DFT results

Formula	Symmetry	System	Theory	Remark	Calculated E_gap [eV]	experiment
MoWS4	P-6m2	-	LDA	-	0.67	MoWS4 (alloy, P63/mmc): band gap = 1.4 eV (photoluminescence at ambient conditions)
Au2Ag	P6_3/mmc	at the lattice parameters of Au2Cu	LDA	-	0.00	-
HfZrSiO6	P3m1	on the lattice of HfZrTiO6	PBEsol	-	2.41	-
MgHfO3	Cmce	-	HSE06@PBE	-	4.87	-
2H-AlP	-	-3.6% biaxial (11-20) strain at constant perpendicular cell length	PBE0@PBE	-	2.83	unstrained AlP (zinc blende, F-43m): band gap = 2.43 eV (298 K)
TaWRu2	Pmmm	under 20 GPa pressure	revPBE	-	0.00	-
MgSn3O4	-	sheet	PBEsol	-	2.61	-
WMoSeTe3	P3m1	-	HSE06@PBE	-	1.05	-
3R-MoSSe	R3m	-	optB88-vdW	-	0.84	MoSSe (P3m1): optical gap = 1.78 eV (film, 1 layer, 0 K, photoluminescence of the neutral exciton)
Sc2AlGaO6	Cm	-	rSCAN	-	3.32	-
Ge2STe	Cm	-	HSE06@PBE	-	0.62	-
InAlZnO4	R3m	-	HSE06	-	3.45	-
Ga3P2Sb	I-4m2	-4.5% biaxial strain parallel to (110)	HSE06@PBE	-	0.91	Ga3P2Sb (alloy, F-43m): band gap = 1.7 eV (film, spectroscopic ellipsometry)
VCrB7C	Pm	+0.75% biaxial strain parallel to (001)	PBEsol	-	0.00	-
HfO2	C2/m	-	PBE	-	5.02	HfO2 (phase not stated): band gap = 5.65 eV (300 K)
ordered InSe0.75S0.25	R3m	-2.4% biaxial (0001) strain at constant perpendicular cell length	HSE06	-	1.15	-
CeO	R3m	at 6 GPa	PBEsol	not the ground state	0.00	-
MoPt2-type VNi2	-	-2% [100] uniaxial strain	WC	-	0.00	-
HfSi3O8	Fmm2	under 6 GPa pressure	HSE06@PBE	-	6.57	-
Fe2RhNi	P4/mmm	+1.5% uniaxial strain along [001], other dimensions held	PBE	-	0.00	-
Ag2PbGeS4	Aem2	-	PBEsol	-	0.00	Ag2PbGeS4 (orthorhombic, Ama2): band gap = 1.68 eV
HfTiGe2	Pmma	-1.2% uniaxial strain along [001]	WC	-	0.00	-
RuCo5	C2/m	-3% biaxial (100) strain at constant perpendicular cell length	PBEsol	-	0.00	-
4H-SiC	P63mc	started as P63mc (form 1)	HSE03	-	2.97	band gap = 3.2 eV (4H, scanning tunnelling spectroscopy)
CdI2-type MgBr2	P-3m1	-	PBEsol+D3	-	4.42	band gap = 8.2 eV
ordered Cs0.5Rb0.5I4	Pc	+1% biaxial strain parallel to (001)	HSE06@PBE	-	2.61	-
rutile (TiO2)	-	-	HSE06	-	3.39	band gap = 3.1 eV (rutile)
Te-I	-	+1.5% biaxial (10-10) strain at constant perpendicular cell length	PBE+D3(BJ)	-	0.00	unstrained Te (P3121): band gap = 0.33 eV (bulk)
Hg2Sb2Te5	P-3m1	+1% biaxial strain in the (0001) plane	LDA	-	0.00	-
CaPbZrTiO6	Amm2	-	HSE06	-	4.00	-
sphalerite-type CdTe	-	-	HSE06	-	1.54	band gap = 1.4 eV (zincblende)
hexagonal BaVS3	-	-	HSE06+D3(BJ)	-	0.00	-